{"formula": "monoclinic AlGa3InSb5 (0 1 0) surface", "sg": "Cm", "case": "8.8 Å film", "xc": "GGA-PBEsol", "electron affinity χ [eV]": 4.01}
{"formula": "monoclinic GaCu2Ca2", "sg": "C2/c", "xc": "r²SCAN", "mean density of states in a window of roughly ±0.2 eV centred on E_F [states/eV per atom]": 0.543}
{"formula": "SrY2Ni4Ga2", "sg": "C2/m", "case": "neutral Ni vacancy (8-fold site), 27-atom cell", "xc": "HSE06", "mean density of states in a window of roughly ±0.4 eV centred on E_F [states/eV per atom]": 0.505}
{"formula": "tetragonal GaInAg2Te4 (1 0 0) surface", "sg": "I-42m", "case": "15.7 Å film", "lab value": "AgGa0.5In0.5Te2 (alloy, I-42d): band gap 1.16 eV (film, 295 K, optical absorption edge)", "xc": "HSE06", "theoretical E_g^dir [eV]": 1.310}
{"formula": "CrOCl", "case": "N_O in a sheet, 25% N", "xc": "HSE06", "theoretical largest gap near E_F [eV]": 1.722, "theoretical HOMO-LUMO energy gap ΔE_HL [eV]": 1.168, "net μ_spin per cell [μB]": 11, "maximum site-projected spin moment [μB]": 2.835}
{"formula": "GeP2", "sg": "Pa-3", "xc": "HSE06", "theoretical electronic band gap [eV]": 0.00}
{"formula": "monoclinic Ca4GeTe2S3", "sg": "C2", "xc": "HSE06", "threshold energy for strong absorption (10 per micrometer) [eV]": 3.364, "reflectance R at λ = 589 nm [%]": 20.53, "n(589 nm)": 2.657, "extinction coefficient at 589 nm": 0.000, "n(193 nm)": 2.067, "extinction coefficient at 193 nm": 1.783}
{"formula": "tetragonal CoRh (1 1 0) surface", "sg": "P4mm", "case": "7.4 Å film", "xc": "r²SCAN", "remark": "doubtful: it includes the strain energy of another functional's geometry", "γ_surf [J/m²]": 2.25}
{"formula": "cubic Os3CoV4", "sg": "Im-3m", "xc": "r²SCAN", "remark": "doubtful", "formation energy per atom [eV atom⁻¹]": -0.32}
{"formula": "rhombohedral AuRbCsCl (11-20) surface", "sg": "R3m", "case": "7.2 Å film", "xc": "GGA-PBEsol", "ionization energy [eV]": 4.58}
{"formula": "cubic AgCuB2C8N8", "sg": "F-43m", "xc": "GGA-PBEsol", "hole effective mass m_h* harmonically averaged over directions [m_e]": 4.901, "modulus of rigidity (Hill average) [GPa]": 5.67, "Young's modulus (Voigt–Reuss–Hill average) [GPa]": 16.47, "highest zone-center phonon frequency of the computed cell [1/cm]": 2353, "optical transition energy (median) [eV]": 7.307, "ν_H": 0.451}
{"formula": "monoclinic Ga3In3SeTe5", "sg": "Cm", "case": "2D sheet, 1 layer", "xc": "mBEEF", "theoretical E_g^dir [eV]": 1.675}